Simulation summary

According to PET-MAD-S 1.6 (machine-learned potential), TaNbAsP (#8) has a bulk modulus B of 164 GPa. According to rigid-ion Morse (force field), Sr4SiGeO8 (#65) has a bulk modulus B of 132 GPa. At the PET-OMat-S (machine-learned potential) level, MgAg3Ga3 (R-3) shows a bulk modulus B of 57 GPa. According to PBEsol, Zr4ZnInC2 (#187) has a bulk modulus B of 122 GPa. At the PBEsol level, La4Lu2IrTe2 (#38) shows a bulk modulus B of 58 GPa. According to SevenNet-0 (machine-learned potential), Ti2NiAu (#99) has a bulk modulus B of 143 GPa. According to SevenNet-0 (machine-learned potential), Sc4Pt2AgZn (#166) has a bulk modulus B of 103 GPa. At the MACE-MPA-0 (machine-learned potential) level, Mg2CdZnO4 (#65) shows a bulk modulus B of 147 GPa. At the PBEsol level, KTlSe2 (#140) shows a bulk modulus B of 22 GPa. At the r2SCAN level, Ta3Nb2Te4 (Cm) (remark: doubtful: it relaxed to a cell whose proportions differ from the given one's by over 8%) shows a bulk modulus B of 59 GPa. At the PBEsol level, SnGe8C (#160) shows a bulk modulus B of 70 GPa. At the PBEsol level, Na3TeF (#221) shows a bulk modulus B of 32 GPa. According to MACE-MPA-0 (machine-learned potential), Mn3Ir2Se8 (#12) (remark: not the ground state) has a bulk modulus B of 41 GPa. At the rev-vdW-DF2 level, GeSe (#12) shows a bulk modulus B of 30 GPa. Experiment gives GeSe (Pnma) a bulk modulus of 37.9 GPa. At the PBEsol level, ZrSe2 (#227) shows a bulk modulus B of 37 GPa. At the SevenNet-l3i5 (machine-learned potential) level, Rh4Ni (#87) shows a bulk modulus B of 261 GPa. At the MACE-MPA-0 (machine-learned potential) level, Ru2ZnO6 (#136) shows a bulk modulus B of 181 GPa. At the PBEsol level, TaW3Mo2 (#123) shows a bulk modulus B of 289 GPa. According to r2SCAN, Sr2Ni4MgZn5 (#65) has a bulk modulus B of 81 GPa. At the PBEsol level, Ti2WCo3Ge3 (#38) shows a bulk modulus B of 209 GPa. According to PET-OMat-S (machine-learned potential), ordered PtIn0.5Ga1.5 (#224) has a bulk modulus B of 82 GPa. At the MACE-MPA-0 (machine-learned potential) level, Pb2HfNbO6 (#225) shows a bulk modulus B of 163 GPa. At the MACE-MPA-0 (machine-learned potential) level, Ir2ZnGa (#123) shows a bulk modulus B of 227 GPa. At the r2SCAN+D3(BJ) level, Ge3SSe5 (#157) shows a bulk modulus B of 39 GPa.